Calculated properties

DFT-r2SCAN run on tetragonal Ni2FeMn3 [P4/mmm, No. 123], -3% equibiaxial strain in (110) (remark: without LO-TO splitting) finished: highest-frequency Γ mode without LO–TO splitting = 331 1/cm
PET-OMat-S (machine-learned potential) run on NiCu4Al5 [P4/mmm] (remark: without LO-TO splitting) finished: highest-frequency Γ mode without LO–TO splitting = 335 1/cm
DFT-PBEsol run on AuCd4 [I4/mmm] (remark: without LO-TO splitting) finished: highest-frequency Γ mode without LO–TO splitting = 146 1/cm
DFT (LDA) run on tetragonal InTiZr4 [P4/mmm, No. 123] (remark: without LO-TO splitting) finished: highest-frequency Γ mode without LO–TO splitting = 230 1/cm
r²SCAN+D3(BJ) run on rhombohedral dibismuth triselenide [R-3m, No. 166], [11-20] axis strained uniaxially by -1.2% (remark: without LO-TO splitting) finished: highest-frequency Γ mode without LO–TO splitting = 186 1/cm; vs measured: unstrained Bi2Se3 (rhombohedral alpha, R-3m): highest zone-centre phonon = 172 cm⁻¹ (single crystal, Raman spectroscopy)
DFT-r2SCAN run on tetragonal SnFr2Cl4 [I4/mmm, No. 139] (remark: without LO-TO splitting) finished: highest-frequency Γ mode without LO–TO splitting = 186 1/cm
MACE-MPA-0 (machine-learned potential) run on Ni3PdCd8 [Pm-3m], on the lattice of Ni3PdIn8 (remark: without LO-TO splitting) finished: highest-frequency Γ mode without LO–TO splitting = 151 1/cm
SevenNet-0 (machine-learned potential) run on rhombohedral AlNi2Fe2 [R-3m, No. 166] (remark: without LO-TO splitting) finished: highest-frequency Γ mode without LO–TO splitting = 350 1/cm
DFT-r2SCAN run on monoclinic Ir2SbAsSe2 [P21, No. 4] (remark: without LO-TO splitting) finished: highest-frequency Γ mode without LO–TO splitting = 261 1/cm
DFT-HSE06 run on trigonal SnAl2Ru3 [P-3m1, No. 164], with the lattice vectors of Fe3Al2Sn (remark: without LO-TO splitting) finished: highest-frequency Γ mode without LO–TO splitting = 304 1/cm
DFT-PBEsol run on rhombohedral Mg3Cd2S2Te3 [R3m, No. 160] (remark: without LO-TO splitting) finished: highest-frequency Γ mode without LO–TO splitting = 302 1/cm
r²SCAN+rVV10 run on rhombohedral Cd3GeI8 [R-3m, No. 166] (remark: without LO-TO splitting) finished: highest-frequency Γ mode without LO–TO splitting = 153 1/cm
MACE-MPA-0 (machine-learned potential) run on Hf3Si2 [P4/mbm] (remark: without LO-TO splitting) finished: highest-frequency Γ mode without LO–TO splitting = 338 1/cm
PET-OMAD-S (machine-learned potential) run on monoclinic CrVNb4C2N4 [Cm, No. 8], +3% equibiaxial strain in (100) (remark: without LO-TO splitting) finished: highest-frequency Γ mode without LO–TO splitting = 609 1/cm
DFT-PBEsol run on t-hafnium(IV) oxide, sheared by +1.8% between the [001] and [110] axes (remark: without LO-TO splitting) finished: highest-frequency Γ mode without LO–TO splitting = 665 1/cm; vs measured: unstrained HfO2 (monoclinic, P21/c): highest zone-centre phonon = 774 cm⁻¹ (highest Raman-active mode, Raman spectroscopy)
DFT-HSE06 run on tetragonal InRhIrTi [I-4m2, No. 119], +1% equibiaxial strain in (001) (remark: without LO-TO splitting) finished: highest-frequency Γ mode without LO–TO splitting = 238 1/cm